PBEsol predicts that monoclinic Al6C3Te2S (C2, monoclinic) has a V/N of 17 Å3/atom. r2SCAN predicts that tetragonal Ru2WSi (P4/mmm, tetragonal) has a V/N of 13 Å3/atom. Hartree-Fock gives monoclinic WSrBa2O6 (C2/m, monoclinic) a V/N of 16 Å3/atom. PBEsol gives orthorhombic Bi3Zn3MgCs (Pmm2, orthorhombic) a V/N of 30 Å3/atom. rVV10 gives monoclinic TaZr2Se4Te2 (C2/m, monoclinic) a V/N of 27 Å3/atom. PBEsol predicts that monoclinic Pt2Cs4S2TeSe (Cm, monoclinic) has a V/N of 31 Å3/atom. PET-MAD-S 1.6 (machine-learned potential) predicts that CaSrSTe (R3m) has a V/N of 30 Å3/atom. PBEsol predicts that SnTa2O6 (C2/c) has a V/N of 13 Å3/atom. Measurements on SnTa2O6 (Cc) find a volume of 12.85 Å³/atom (diffraction). r2SCAN+rVV10 predicts that Sr2Cr3As2O2 (I-4m2) (at 12 GPa) has a V/N of 15 Å3/atom. MS1 gives TaAuAl (P-62m) a V/N of 17 Å3/atom. PBEsol predicts that tetragonal CdSiBi2 (I-42d, tetragonal) (+1% uniaxial strain along [100]) has a V/N of 33 Å3/atom. SevenNet-0 (machine-learned potential) predicts that K2BrClF2 (I4mm) has a V/N of 25 Å3/atom.